With PET-OMAD-S (machine-learned potential), we obtain for RbKCd2Sb2 (P-3m1) a frequency of the lowest Γ-point optical mode (negative values denote imaginary frequencies) of 32.90 cm⁻¹.

Calculations on Hg5S4Te (R3m, no. 160) with Stillinger-Weber (force field) (remark: without LO-TO splitting) yield a highest-frequency Γ mode without LO–TO splitting of 343 cm⁻¹.

With PBEsol, we obtain for CrMn2Ni (P4/mmm, no. 123) (+0.75% uniaxial strain along [100]) (remark: doubtful) a calculated bandgap energy of 0.00 eV.

With r²SCAN, we obtain for HgBeZn2S2Se2 (P2) (+4.5% shear strain between [001] and [010]) (remark: without LO-TO splitting) a highest-frequency Γ mode without LO–TO splitting of 473 cm⁻¹.

Calculations on LiNi2P2 (I4/mmm, no. 139) with HSE06 yield a frequency of the lowest Γ-point optical mode (negative values denote imaginary frequencies) of 164.1 cm⁻¹.

Calculations on magnesium selenate (Pmn21, no. 31) with PET-OMAD-S (machine-learned potential) yield a bulk modulus of 70 GPa.

Calculations on InBi (P42/mnm) with PBEsol yield an average volume per atom of 40.1 Å³/atom. Experimentally, InBi (P4/nmm) has a volume of 29.88 Å³/atom (diffraction).

Calculations on NiRhSi4 (P4/mmm, no. 123) with PBEsol yield a bulk modulus of 172 GPa.